- tetragonal PbSrTi2O6 in P4mm: r2SCAN meta-GGA volume 12.2 Å³ per atom
- monoclinic Rh2AgCu3 in Pm: RPBE volume 14.2 Å³ per atom
- tetragonal tin diselenide (SnSe2) in P4_2/mnm: PET-OMat-S (machine-learned potential) volume 29.0 Å³ per atom; vs experiment: SnSe2 (P-3m1): volume 25.64 Å³/atom (diffraction)
- cubic silicon nitride, under an applied pressure of 1.5 GPa: PET-MAD-S 1.6 (machine-learned potential) volume 8.2 Å³ per atom; vs experiment: Si3N4 (P63/m) at ambient pressure: volume 10.39 Å³/atom (200 K, diffraction)
- trigonal ordered Mg0.25Zn0.75O in P3m1, +1.2% isotropic strain within the (11-20) plane: GGA-PBEsol volume 11.9 Å³ per atom
- orthorhombic zirconium nitride bromide (ZrNBr) in Pmmn, -1.6% isotropic strain within the (001) plane: PBE+D3(BJ) volume 21.0 Å³ per atom; vs experiment: unstrained ZrNBr (Pmmn): volume 21.37 Å³/atom (diffraction)
- tetragonal SnSi2 in I-4m2: GGA-PBE volume 25.2 Å³ per atom
- Ir3Ag2Cu in P3m1: PET-OMat-S (machine-learned potential) volume 15.1 Å³ per atom